DFT results

DFT-r2SCAN gives Y3Cu2In3 (P-62m) a volume of 22.9 Å³/atom.
In the lab, RbAgHfTe3 (P21/m) shows a volume of 31.51 Å³/atom (diffraction). r2SCAN+rVV10 predicts that monoclinic RbAgHfTe3 (P21/m, monoclinic) has a volume of 31.8 Å³/atom.
DFT-PBEsol predicts that cubic NiGaSn (F-43m, cubic) has a volume of 17.1 Å³/atom.
DFT-r2SCAN gives trigonal InSb4Te7 (P-3m1, trigonal) a volume of 33.4 Å³/atom.
r2SCAN+rVV10 predicts that monoclinic Th5As4Te (C2/m, monoclinic) has a volume of 27.7 Å³/atom.
Experiment gives Gd2Mo3O12 (C2/c) a volume of 13.74 Å³/atom (300 K, diffraction). r2SCAN+U+rVV10 predicts that α-gadolinium molybdate has a volume of 13.5 Å³/atom.
DFT-PBEsol gives AcPd2Ge2 (C2/c) a volume of 20.8 Å³/atom.
r2SCAN+U predicts that rhombohedral GaVO3 (R-3, rhombohedral) has a volume of 9.9 Å³/atom.
DFT-r2SCAN gives trigonal ScZr2N3 (P-3m1, trigonal) a volume of 11.8 Å³/atom.
r2SCAN+U+rVV10 gives monoclinic CuMnCl3 (C2/m, monoclinic) a volume of 20.9 Å³/atom.
DFT-r2SCAN predicts that VFe14Al (Cmmm) has a volume of 11.9 Å³/atom.
DFT-r2SCAN gives tetragonal TaIr8 (I4/mmm, tetragonal) a volume of 14.5 Å³/atom.